Simulation summary

According to SevenNet-l3i5 (machine-learned potential), AsCoLa in I41md has an average volume per atom of 20.7 Å³/atom.

When B2BaGa2O7 (Cmcm) is measured, the volume is 12.36 Å³/atom (diffraction). According to PBEsol+D3(BJ), B2BaGa2O7 in R32 has an average volume per atom of 15.5 Å³/atom.

At the PBEsol level, LuNi2Si2 in I4/mmm (+1% uniaxial strain along [100]) shows an average volume per atom of 14.1 Å³/atom.

At the PET-OMat-S (machine-learned potential) level, MgMoCu2 in P4/mmm shows an average volume per atom of 14.3 Å³/atom.

According to r²SCAN, Cr2Mn in Cmcm (+1.6% biaxial strain in the (010) plane) has an average volume per atom of 11.3 Å³/atom.

According to PET-MAD-S 1.6 (machine-learned potential), GeSi3 in P3m1 (at 4 GPa) has an average volume per atom of 19.9 Å³/atom.

According to LDA, Cd2STe in I-42d has an average volume per atom of 27.7 Å³/atom.

According to PBEsol+D3, Ba2F6Mg in I4/mmm (-0.75% biaxial strain in the (001) plane) has an average volume per atom of 14.4 Å³/atom.

According to r2SCAN-L, Au2PRbSe4 in I222 has an average volume per atom of 29.7 Å³/atom.

At the PET-OMat-S (machine-learned potential) level, AuC2K in P4/mmm shows an average volume per atom of 24.7 Å³/atom.

According to rVV10, HfSe6Sn2 in C2/m has an average volume per atom of 26.8 Å³/atom.

At the PBEsol level, calcium monophosphide (CaP) in P-6m2 shows an average volume per atom of 23.4 Å³/atom.

According to rVV10, Br2GeI in C2/m has an average volume per atom of 37.0 Å³/atom.

When unstrained SiC (8-layer polytype, P63mc) is measured, the volume is 10.34 Å³/atom (diffraction). At the PET-OMat-S (machine-learned potential) level, 8H-carborundum (+1% biaxial strain in the (0001) plane) shows an average volume per atom of 10.7 Å³/atom.

According to OFR2, AlPd2Y in P63/mmc has an average volume per atom of 18.3 Å³/atom.

At the WC level, Cu3S2SbTe2 in Cmm2 (remark: doubtful: it relaxed to a cell whose proportions differ from the given one's by over 8%) shows an average volume per atom of 23.1 Å³/atom.

According to r2SCAN+rVV10, N6Sr in Fddd has an average volume per atom of 14.6 Å³/atom.

At the HSE06 level, AlOSc2 in P63/mmc shows an average volume per atom of 15.6 Å³/atom.

According to LDA, CdF4In2 in I4/mmm has an average volume per atom of 15.7 Å³/atom.

According to r2SCAN+SOC, TiRu2RhAl2 in Cmmm has an average volume per atom of 13.6 Å³/atom.

At the PBEsol level, Ge2N4Si in Imma shows an average volume per atom of 9.4 Å³/atom.

At the PET-OMAD-S (machine-learned potential) level, AlB3PSb3 in R3m shows an average volume per atom of 18.3 Å³/atom.

In experiments on AgC2KN2 (P-31c), the volume is 23.02 Å³/atom (diffraction). According to LDA, AgC2KN2 in C2/m (remark: doubtful: it relaxed to a cell whose proportions differ from the given one's by over 8%) has an average volume per atom of 20.0 Å³/atom.

As measured, LuB2 (P6/mmm) has a volume of 11.26 Å³/atom (diffraction). According to LDA, AlB2-type LuB2 in P6/mmm has an average volume per atom of 10.7 Å³/atom.

At the r²SCAN level, AgBHg2Te4 in I-4 shows an average volume per atom of 29.7 Å³/atom.

At the MACE-MPA-0 (machine-learned potential) level, CuPbSb in P213 shows an average volume per atom of 24.7 Å³/atom.

Experimentally, unstrained TaV2 (Fd-3m) has a volume of 15.29 Å³/atom (diffraction). According to HSE06, C15 TaV2 in Fd-3m (-3% uniaxial strain along [110]) has an average volume per atom of 14.7 Å³/atom.

According to PET-MAD-S 1.6+D3(BJ) (machine-learned potential), AsCa3I2MgP in Pm has an average volume per atom of 28.7 Å³/atom.

At the r2SCAN+D3(BJ)-ATM level, RbCsAu4P2 in I-4m2 shows an average volume per atom of 32.1 Å³/atom.

At the PBEsol level, Al2InN3 in P3m1 (+1.5% uniaxial strain along [0001]) shows an average volume per atom of 12.2 Å³/atom.

According to SevenNet-0 (machine-learned potential), KZn2BO3Br2 in R32 has an average volume per atom of 23.4 Å³/atom.

According to r²SCAN, BaFSe2Y in P4/mmm has an average volume per atom of 27.2 Å³/atom.